Crystal & Space group & Case & Theory & Remark & Result & observed \\
\hline
HgIn4P4Se & R3m & - & HISS & - & volume per atom 26 Å^3/atom & - \\
Hf2PtPd & Amm2 & - & BEEF-vdW & - & volume per atom 19 Å^3/atom & - \\
Mn2AlSi & I4mm & - & PET-OMat-S (machine-learned potential) & - & heat of formation -0.3 eV/atom & - \\
BaCu2SiSe2Te2 & C2 & - & HSE12s & - & minimum optical phonon frequency ω_min at the Γ point (imaginary modes negative) 38.66 cm^-1 & - \\
Cd2SiO4 & I4/mmm & - & HISS & - & calculated electronic band gap 3.6 eV & - \\
Hf2WPd & Cmmm & - & hybrid DFT (HSE06) & - & volume per atom 18 Å^3/atom & - \\
FeIr2Rh & I-4m2 & at 6 GPa & DFT (r2SCAN) & - & unit cell dimension a 3.775 Å; cell length c 7.520 Å; crystallographic density D_x 16.83 g cm⁻³; avg. NN distance r_NN 2.664 Å; distance from rhodium to the closest atom in its first coordination shell 2.664 Å; largest Rh–ligand distance in the first coordination shell 2.669 Å & - \\
LaAgIn5 & P4/mmm & - & hybrid DFT (HSE06) & without LO-TO splitting & top zone-centre optical mode 153 cm^-1 & - \\
V2PdSi2 & Immm & - & DFT (r2SCAN) & without LO-TO splitting & top zone-centre optical mode 516 cm^-1 & - \\
Cd5ZnSe4Te2 & P3m1 & - & DFT (PBEsol) & without LO-TO splitting & top zone-centre optical mode 215 cm^-1 & - \\
TaP & I41md & under biaxial strain of +1.6% in the (001) plane, other dimensions fixed & vdW-DF2 & without LO-TO splitting & top zone-centre optical mode 368 cm^-1 & unstrained TaP (I41md): highest zone-centre phonon = 411 cm⁻¹ (single crystal, Raman at room temperature) \\
CsCdGaCl6 & P312 & - & DFT (r2SCAN) & - & heat of formation -1.6 eV/atom & - \\
CsKGe2F6 & Pm & - & DFT (r2SCAN) & - & K–neighbour distance averaged over the 8 closest atoms 2.939 Å; Cs–neighbour distance averaged over the 8 closest atoms 3.082 Å & - \\
BaCrF6 & R-3m & - & DFT-LDA & - & density of states N(E) averaged over approximately E_F ± 0.2 eV 0.878 states/eV per atom; spin polarisation of the electronic states near the Fermi level 100 %; maximum site-projected spin moment 1.774 μ_B & - \\
ordered Rb0.5Cs0.5AgAuP & C2 & - & PET-OMat-S (machine-learned potential) & - & Hill-averaged shear modulus G_H 4.43 GPa; Hill-averaged Young's modulus 12.62 GPa; highest phonon frequency at q = 0 for the cell used in the calculation 410.4 cm^-1; ΔE_mix vs. I-4m2 RbCsAu4P2 and I-4m2 RbCsAg4P2 -4.497 meV per atom; Poisson's ratio (Voigt–Reuss–Hill average) 0.425; isotropic aggregate V_P 2.492 km/s & - \\
CaMgSc4In6 & C2/m & - & r2SCAN+D3(BJ)-ATM & - & heat of formation -0.4 eV/atom & - \\
RhCu & I41/amd & - & DFT-LDA & - & density of states N(E) averaged over approximately E_F ± 0.2 eV 1.353 states/eV per atom; average electron speed at the Fermi level 2.234 10⁵ m/s & - \\
TiSiN2O & Cc & - & SCAN0 & - & calculated electronic band gap 4.7 eV & - \\
ordered Sc0.5In0.5N & R3m & - & DFT (PBEsol) & - & calculated electronic band gap 1.3 eV & - \\
TaO & R-3m & at 8 GPa & PBEsol+SOC & - & density of states N(E) averaged over approximately E_F ± 0.2 eV 0.419 states/eV per atom; average electron speed at the Fermi level 7.643 10⁵ m/s & - \\
MoVSe4 & P-6m2 & in the unit cell of MoVS4 & r2SCAN+rVV10 & - & avg. NN distance r_NN 2.463 Å; mean bond length between the Se site and its 3 nearest neighbours 2.463 Å & - \\
ZrSnO4 & I-4m2 & biaxially strained by +1.6% in the (001) plane & PET-OMat-S (machine-learned potential) & - & volume per atom 15 Å^3/atom & - \\
Al5PBi2Sb2 & R3m & - & GAM & - & volume per atom 30 Å^3/atom & - \\
Cd2MnTe3 & P63mc & - & HISS & not the ground state & electron effective mass 0.12 mₑ & - \\
TiHfWC3 & Imm2 & - & DFT (PBEsol) & - & minimum optical phonon frequency ω_min at the Γ point (imaginary modes negative) 132.2 cm^-1 & - \\
Ba2CuSe3 & Immm & - & HISS & without LO-TO splitting & top zone-centre optical mode 232 cm^-1 & - \\
D019 Fe3Sn & - & uniaxially strained by +1% along [1-100], zero transverse strain & DFT (PBEsol) & - & calculated electronic band gap 0.0 eV & - \\
CaPd2GeSi & I4mm & - & hybrid DFT (HSE06) & - & calculated electronic band gap 0.0 eV & - \\
MgHfPd2 & Fm-3m & - & DFT (PBEsol) & - & minimum optical phonon frequency ω_min at the Γ point (imaginary modes negative) 102.9 cm^-1 & - \\
Rb2AuBr & Cmcm & - & PET-MAD-S 1.6 (machine-learned potential) & - & bulk elastic modulus 13 GPa & - \\
MoNi2 & C2/c & - & r2SCAN+rVV10 & - & minimum optical phonon frequency ω_min at the Γ point (imaginary modes negative) 102.7 cm^-1 & - \\
ordered Ba0.25Sr0.75NiSi & I4mm & biaxially strained by +2.25% in the (100) plane & r2SCAN+SOC & - & calculated electronic band gap 0.0 eV & - \\